AlPb (P4/mmm) was studied in PBEsol (remark: doubtful), where its D(E) averaged from about 0.4 eV below to about 0.4 eV above E_F equals 0.532 states/eV per atom.
Within r²SCAN+rVV10, OsP2 (Immm) is found to have a D(E) averaged from about 0.4 eV below to about 0.4 eV above E_F of 0.424 states/eV per atom.
Within PBEsol, rocksalt ScSe is found to have a D(E) averaged from about 0.4 eV below to about 0.4 eV above E_F of 0.575 states/eV per atom.
Within PBE, NaLi3 (Fm-3m) is found to have a D(E) averaged from about 0.4 eV below to about 0.4 eV above E_F of 0.483 states/eV per atom, a Voigt–Reuss–Hill shear modulus of 3.85 GPa, a Young's modulus (Voigt–Reuss–Hill average) of 10.43 GPa, a frequency of the highest optical mode at Γ in the computed cell of 270.2 cm-1, an alloy formation energy referenced to the Im-3m phases of lithium and sodium of 46.25 meV atom⁻¹ and an isotropic Poisson ratio (VRH) of 0.354.
Si-II was studied in LDA, where its D(E) averaged from about 0.4 eV below to about 0.4 eV above E_F equals 0.379 states/eV per atom.
B1 TaC was studied in PW91 (remark: doubtful), where its D(E) averaged from about 0.4 eV below to about 0.4 eV above E_F equals 0.312 states/eV per atom.
W (Im-3m) was studied in PBE, where its D(E) averaged from about 0.4 eV below to about 0.4 eV above E_F equals 0.483 states/eV per atom.
PdBiSe (P2_13) was studied in PBEsol, where its D(E) averaged from about 0.4 eV below to about 0.4 eV above E_F equals 0.412 states/eV per atom, its Voigt–Reuss–Hill shear modulus equals 31.04 GPa, its Young's modulus (Voigt–Reuss–Hill average) equals 83.99 GPa, its C11 equals 146.2 GPa, its C12 equals 69.84 GPa and its C44 equals 27.01 GPa.
NbMo (Pm-3m) (1 + 1 superlattice) was studied in PBE, where its D(E) averaged from about 0.4 eV below to about 0.4 eV above E_F equals 0.681 states/eV per atom, its Voigt–Reuss–Hill shear modulus equals 79.11 GPa, its Young's modulus (Voigt–Reuss–Hill average) equals 211.6 GPa, its orientationally averaged unscreened plasma frequency equals 8.217 eV, its orientation-averaged ρλ product equals 6.420 10⁻¹⁶ Ω m² and its isotropic Poisson ratio (VRH) equals 0.337.
AlPb3 (Pm-3m) was studied in PBEsol (remark: doubtful), where its D(E) averaged from about 0.4 eV below to about 0.4 eV above E_F equals 0.569 states/eV per atom, its Voigt–Reuss–Hill shear modulus equals 9.05 GPa, its Young's modulus (Voigt–Reuss–Hill average) equals 25.53 GPa, its isotropic Poisson ratio (VRH) equals 0.411, its polycrystalline P-wave velocity equals 2.474 km s⁻¹ and its speed of sound (shear waves, polycrystal) equals 0.963 km s⁻¹.
Within PBEsol, La6AlInN2 (Fm-3m) is found to have a D(E) averaged from about 0.4 eV below to about 0.4 eV above E_F of 0.580 states/eV per atom, a Voigt–Reuss–Hill shear modulus of 45.43 GPa, a Young's modulus (Voigt–Reuss–Hill average) of 112.5 GPa, a frequency of the highest optical mode at Γ in the computed cell of 350.2 cm-1, an excess enthalpy over a mechanical mixture of Pm-3m La3InN and Pm-3m La3AlN of 0.584 meV atom⁻¹ and an isotropic Poisson ratio (VRH) of 0.239.
ZnCdO2 (P4/mmm) was studied in PBE (remark: doubtful), where its D(E) averaged from about 0.4 eV below to about 0.4 eV above E_F equals 0.043 states/eV per atom.
Mg4Ag3PdSb4 (P-43m) was studied in PBEsol (remark: doubtful), where its D(E) averaged from about 0.4 eV below to about 0.4 eV above E_F equals 0.182 states/eV per atom.
Ga4Sb3P (P-43m) was studied in LDA, where its D(E) averaged from about 0.4 eV below to about 0.4 eV above E_F equals 0.036 states/eV per atom and its excess enthalpy over a mechanical mixture of F-43m GaSb and F-43m GaP equals 47.71 meV atom⁻¹.
Pt3Ga (I4/mcm) was studied in LAK, where its D(E) averaged from about 0.4 eV below to about 0.4 eV above E_F equals 0.504 states/eV per atom.
Hf3ZrC4 (Pm-3m) was studied in r2SCAN, where its D(E) averaged from about 0.4 eV below to about 0.4 eV above E_F equals 0.123 states/eV per atom.
Pd3Rh (Pm-3m) was studied in PBE, where its D(E) averaged from about 0.4 eV below to about 0.4 eV above E_F equals 1.766 states/eV per atom and its alloy formation energy referenced to the Fm-3m phases of palladium and rhodium equals 79.00 meV atom⁻¹.
Within SCAN, rock-salt HfN (Fm-3m) is found to have a D(E) averaged from about 0.4 eV below to about 0.4 eV above E_F of 0.293 states/eV per atom.
Sr3La (Pm-3m) was studied in r2SCAN, where its D(E) averaged from about 0.4 eV below to about 0.4 eV above E_F equals 1.804 states/eV per atom.
Within AM05, Al is found to have a D(E) averaged from about 0.4 eV below to about 0.4 eV above E_F of 0.391 states/eV per atom, an orientationally averaged unscreened plasma frequency of 12.40 eV and an orientation-averaged ρλ product of 5.024 10⁻¹⁶ Ω m². Experiment gives it a plasma energy of 14.76 eV (Drude parameter) and a product of resistivity and mean free path of 7.6 10⁻¹⁶ Ω m² (single crystal, by Fuchs' model, residual resistivity against thickness).
Within PBEsol, Mg4Ag3AuSb4 (P-43m) is found to have a D(E) averaged from about 0.4 eV below to about 0.4 eV above E_F of 0.152 states/eV per atom, a Voigt–Reuss–Hill shear modulus of 22.06 GPa, a Young's modulus (Voigt–Reuss–Hill average) of 59.87 GPa, a frequency of the highest optical mode at Γ in the computed cell of 213.5 cm-1, an excess enthalpy over a mechanical mixture of F-43m MgAgSb and F-43m MgAuSb of 0.816 meV atom⁻¹ and an isotropic Poisson ratio (VRH) of 0.357.
NiGa (R-3m) was studied in PBE, where its D(E) averaged from about 0.4 eV below to about 0.4 eV above E_F equals 0.445 states/eV per atom.
Within optB88-vdW, rock-salt TiC (Fm-3m) is found to have a D(E) averaged from about 0.4 eV below to about 0.4 eV above E_F of 0.164 states/eV per atom, an orientationally averaged unscreened plasma frequency of 3.510 eV and an orientation-averaged ρλ product of 24.19 10⁻¹⁶ Ω m².
Within LDA, B2 RuAl is found to have a D(E) averaged from about 0.4 eV below to about 0.4 eV above E_F of 0.749 states/eV per atom.
Within LDA, RuRh (P4/mmm) is found to have a D(E) averaged from about 0.4 eV below to about 0.4 eV above E_F of 1.116 states/eV per atom.
LuTiN2 (P4/mmm) was studied in PW91, where its D(E) averaged from about 0.4 eV below to about 0.4 eV above E_F equals 0.306 states/eV per atom.
Within PBE+SOC, gamma-TiAl is found to have a D(E) averaged from about 0.4 eV below to about 0.4 eV above E_F of 0.873 states/eV per atom.
Within PBEsol, L12 AlCu3 (Pm-3m) is found to have a D(E) averaged from about 0.4 eV below to about 0.4 eV above E_F of 0.298 states/eV per atom, a Voigt–Reuss–Hill shear modulus of 52.81 GPa, a Young's modulus (Voigt–Reuss–Hill average) of 141.8 GPa, a frequency of the highest optical mode at Γ in the computed cell of 302.5 cm-1, an alloy formation energy referenced to the Fm-3m phases of copper and aluminum of -190.0 meV atom⁻¹ and an isotropic Poisson ratio (VRH) of 0.342. Experimentally, AlCu3 (bcc, Im-3m) has a Young's modulus of 81.4 GPa (polycrystal, 873 K).
Ta (Im-3m) was studied in PBE, where its D(E) averaged from about 0.4 eV below to about 0.4 eV above E_F equals 1.317 states/eV per atom.
WAl5 (P6322) was studied in WC, where its D(E) averaged from about 0.4 eV below to about 0.4 eV above E_F equals 0.187 states/eV per atom.
Within PBE, Zn4Te3O (P-43m) (remark: doubtful) is found to have a D(E) averaged from about 0.4 eV below to about 0.4 eV above E_F of 0.146 states/eV per atom.
Pt was studied in BLYP, where its D(E) averaged from about 0.4 eV below to about 0.4 eV above E_F equals 1.653 states/eV per atom.